Simulation summary

HfSi3O8 in P3 was studied in RPBE, where its calculated lowest direct bandgap equals 5.119 eV. Within GGA-PBE, In2GaP2As in Imm2 is found to have a calculated lowest direct bandgap of 0.600 eV. Within r²SCAN0, YNbO4 (yttrium niobate) in Pmn2_1 is found to have a calculated lowest direct bandgap of 5.180 eV. In experiments on YNbO4 (C2/c), the optical gap is 4.4 eV (at an unstated temperature, from Tauc plots of transmittance, on a single crystal). Within HSE06@PBE, rutile stannic oxide in P4_2/mnm (+1.5% uniaxial deformation along [001]) is found to have a calculated lowest direct bandgap of 2.234 eV. As measured, SnO2 (P42/mnm) has a band gap of 3.7 eV (n-type). LiGaS2 (lithium gallium sulfide) in R3m was studied in HSE06@PBE, where its calculated lowest direct bandgap equals 1.709 eV. Experimentally, LiGaS2 (orthorhombic Pna21) has a band gap of 4.15 eV (single crystal, optical absorption). Sn2Ge3SiN8 in Cm (+1% biaxial strain in the (001) plane) was studied in GGA-PBEsol, where its calculated lowest direct bandgap equals 1.041 eV. YSc2AlN4 in P2/m was studied in GW (G0W0 from PBE), where its calculated lowest direct bandgap equals 0.907 eV. Within MS2, a two-dimensional (2D) nanosheet of GaTe (gallium(II) telluride) is found to have a calculated lowest direct bandgap of 2.292 eV. Within HSE, CsAuO in Cmcm is found to have a calculated lowest direct bandgap of 2.553 eV. ScInBN3 in P3m1 was studied in GGA-PBEsol, where its calculated lowest direct bandgap equals 1.473 eV. A sheet of BP was studied in HSE, where its calculated lowest direct bandgap equals 1.383 eV. Within r²SCAN+rVV10, zinc-blende indium(III) antimonide in F-43m (-0.5% uniaxial deformation along [111]) (remark: doubtful: the gap is so narrow that the bands may be crossed or inverted) is found to have a calculated lowest direct bandgap of 0.079 eV. In the lab, unstrained InSb (cubic, F-43m) shows a band gap of 0.18 eV (300 K). B4 magnesia (under 4.5 GPa) was studied in HSE06@PBE, where its calculated lowest direct bandgap equals 5.189 eV. When MgO (Fm-3m) at ambient pressure is measured, the band gap is 7.83 eV. Sn2CO2 in I-4m2 was studied in r²SCAN+rVV10, where its calculated lowest direct bandgap equals 0.572 eV. Y2InGaO6 in P-6m2 was studied in GW (G0W0 from PBEsol), where its calculated lowest direct bandgap equals 4.207 eV. SbSBr in Pnma (+2.4% biaxial strain in the (100) plane) was studied in DFT-LDA, where its calculated lowest direct bandgap equals 1.598 eV. Experimentally, unstrained SbSBr (Pnma) has a band gap of 2.22 eV.